Calculated properties

hexagonal Mo1 Sb1 [#187] | GGA-PBE | volume: 20.0 A^3/atom
WS3 [P6/mmm] | SCAN (remark: doubtful: it includes the strain energy of another functional's geometry) | ΔHf: -0.01 eV atom⁻¹
cubic In2 Li1 Pd1 [#225] | GGA-PBEsol | ΔHf: -0.49 eV atom⁻¹
hexagonal tungsten disilicide [#180], ε_biax = -4.5% in the (0001) plane | revPBE (remark: without LO-TO splitting) | top zone-centre optical mode: 475 cm-1; vs experiment: WSi2 (I4/mmm): highest zone-centre phonon = 450 cm⁻¹ (film, Raman scattering)
InGaAsSb [Pm] | PET-MAD-S 1.6 (machine-learned potential) | volume: 28.7 A^3/atom
Ge2BiSb3Te8 [C222] | r²SCAN | volume: 32.3 A^3/atom
hexagonal Co1 Ta1 [#187] | GGA-PBEsol (remark: doubtful) | net magnetization: 0.42 μB/atom
spinel germanium(IV) nitride | GGA-PBEsol (remark: doubtful) | directional harmonic mean hole mass ⟨1/mh*⟩⁻¹: 0.930 m0